Calculated properties

DFT (r2SCAN) run on Tl2H2I3Br [Fmm2], +1% biaxial strain in the (001) plane finished: calculated smallest valence-to-conduction band gap at the same k-point = 2.425 eV
DFT (r2SCAN) run on monoclinic As2 In3 P1 Te3 Zn3 [Cm] finished: V/N = 28.1 Å³/atom
hybrid DFT (HSE06) run on Co5Li [P4/mmm] finished: calculated bandgap energy = 0.00 eV
DFT (r2SCAN) run on CaSb2SnO6 [R3], +0.75% shear strain between [1-100] and [0001] (remark: doubtful) finished: strain energy = 0.060 meV/atom, shear stress = 0.154 GPa
TPSSh run on Ca2SnPtO6 [C2/m] (remark: doubtful: it includes the strain energy of another functional's geometry) finished: mixing energy relative to CaPtO3 and CaSnO3 in the Cmcm structure = 9.583 meV/atom
PET-OMat-S (machine-learned potential) run on tetragonal Br2 Cl4 K2 Mo1 [I4/mmm] finished: E_form = -1.47 eV/atom
EAM (force field) run on Ti2CoAl3 [R-3m], at 8 GPa (remark: doubtful: it relaxed to a cell whose proportions differ from the given one's by over 8%; without LO-TO splitting) finished: maximum zone-center phonon frequency (no LO-TO splitting) = 482 cm^-1
hybrid DFT (HSE06) run on hexagonal C1 Ru1 Zr1 [P-62m] finished: calculated bandgap energy = 0.00 eV
DFT (r2SCAN) run on monoclinic Al1 Ge1 O8 Sc3 [Cm] (remark: doubtful) finished: electron effective mass m* = 0.90 m₀
DFT (r2SCAN) run on monoclinic Ag1 Cu1 La2 Mg2 P4 [Cm] (remark: doubtful) finished: electron effective mass m* = 0.52 m₀
DFT (r2SCAN) run on MgS [P63mc] finished: V/N = 22.6 Å³/atom [experiment: MgS (Fm-3m): volume = 17.61 Å³/atom (diffraction)]
DFT (r2SCAN) run on NiCu3In2 [P-3m1] finished: lattice parameter a = 4.282 Å, lattice parameter c = 5.418 Å, theoretical density = 9.244 g/cm3, avg. NN distance rNN = 2.618 Å